1. rhombohedral Sn2NbS6 (R-3): rVV10 (remark: without LO-TO splitting) top zone-centre optical mode 323 cm-1
2. cubic PbAu2 (Fd-3m), -1.5% equibiaxial strain in (001): LDA (remark: without LO-TO splitting) top zone-centre optical mode 227 cm-1
3. monoclinic AgWSr2O6 (C2/m): PET-MAD-S 1.6 (machine-learned potential) (remark: without LO-TO splitting) top zone-centre optical mode 816 cm-1
4. orthorhombic C2Cl4N3P (Cmcm), pressurized to 4 GPa: r2SCAN+D3(BJ) (remark: without LO-TO splitting) top zone-centre optical mode 1566 cm-1
5. monoclinic Hg6PbMgSe8 (Pm): PET-OMat-S (machine-learned potential) (remark: without LO-TO splitting) top zone-centre optical mode 243 cm-1
6. tetragonal LiSrSeF (P4/nmm): PBEsol (remark: without LO-TO splitting) top zone-centre optical mode 426 cm-1
7. tetragonal TaNb4C5 (I4/m): PET-OMat-S (machine-learned potential) (remark: without LO-TO splitting) top zone-centre optical mode 590 cm-1
8. AgHg2GaS4 (I-42m): PBEsol (remark: without LO-TO splitting) top zone-centre optical mode 337 cm-1
9. C12H6Se6 (C2/c), at 2 GPa: rVV10 (remark: without LO-TO splitting) top zone-centre optical mode 3156 cm-1
10. trigonal Ti2PbSr3O9 (P-3m1): PBEsol (remark: without LO-TO splitting) top zone-centre optical mode 799 cm-1
11. trigonal CuAgCl6 (P312): PET-MAD-S 1.6 (machine-learned potential) (remark: without LO-TO splitting) top zone-centre optical mode 275 cm-1
12. rhombohedral Pb5In2 (R-3m): PET-OMAD-S (machine-learned potential) (remark: without LO-TO splitting) top zone-centre optical mode 86 cm-1
13. tetragonal Ni4AgPtFe2 (P4/mmm): EAM (force field) (remark: without LO-TO splitting) top zone-centre optical mode 264 cm-1
14. cubic yttrium monobismuthide (YBi) (Pm-3m): PBEsol (remark: without LO-TO splitting) top zone-centre optical mode 99 cm-1
15. cubic hafnium(IV) silicate (HfSiO4) (F-43m): HSE06 (remark: without LO-TO splitting) top zone-centre optical mode 1091 cm-1; vs measured: HfSiO4 (I41/amd): highest zone-centre phonon 1018 cm⁻¹ (Raman spectroscopy)
16. tetragonal Ni5Os4 (I4/mmm): PET-OMat-S (machine-learned potential) (remark: without LO-TO splitting) top zone-centre optical mode 255 cm-1
17. La3Ag3Bi4 (I-43d): MACE-MPA-0 (machine-learned potential) (remark: without LO-TO splitting) top zone-centre optical mode 145 cm-1
18. tetragonal Pt3CoSr2Si4 (P-4m2): PET-OMat-S (machine-learned potential) (remark: without LO-TO splitting) top zone-centre optical mode 332 cm-1
19. NbRu5PtAl5 (I-4m2): PBEsol (remark: without LO-TO splitting) top zone-centre optical mode 379 cm-1
20. CH3SiNO (Pnma), at 6 GPa: HSE06+D3(BJ) (remark: without LO-TO splitting) top zone-centre optical mode 2418 cm-1
21. TlYbSe2 (P63/mmc): PET-OMat-S (machine-learned potential) (remark: without LO-TO splitting) top zone-centre optical mode 190 cm-1
22. trigonal In2Ge2O5 (P-3m1): rev-vdW-DF2 (remark: without LO-TO splitting) top zone-centre optical mode 478 cm-1
23. tetragonal Zn4Fe3Ru (P4/mmm): PET-OMat-S (machine-learned potential) (remark: without LO-TO splitting) top zone-centre optical mode 247 cm-1
24. ZnSnGePAs (P1): HSE06 (remark: without LO-TO splitting) top zone-centre optical mode 337 cm-1